[r²SCAN] TaWRe in P4mm: modulus of rigidity = 150 GPa, Young's modulus = 386 GPa
[PBE] EuIr4B4 (europium iridium boride) in P42/n, No. 86: modulus of rigidity = 76.4 GPa, Young's modulus = 206 GPa
[r²SCAN] HfTaC2 (hafnium tantalum carbide) in R-3m, No. 166: modulus of rigidity = 220.2 GPa, Young's modulus = 528 GPa; vs lab value: HfTaC2 (alloy, Fm-3m): Young's modulus = 523.8 GPa
[r²SCAN] EuIrAl4Si2 (europium iridium aluminum silicide) in P4/mmm, No. 123: modulus of rigidity = 56 GPa, Young's modulus = 141 GPa
[r²SCAN] intermetallic KNaCuAu3 in R3m, No. 160: modulus of rigidity = 26 GPa, Young's modulus = 69 GPa
[r²SCAN] Zr4Pt3Be2Si3 (zirconium platinum beryllium silicide) in Pm, No. 6: modulus of rigidity = 91 GPa, Young's modulus = 232 GPa
[r²SCAN] intermetallic ThSn2 in Cmcm, No. 63: modulus of rigidity = 43 GPa, Young's modulus = 108 GPa
[r2SCAN+rVV10] KCuS (potassium copper sulfide) in Pnma, No. 62: modulus of rigidity = 4 GPa, Young's modulus = 13 GPa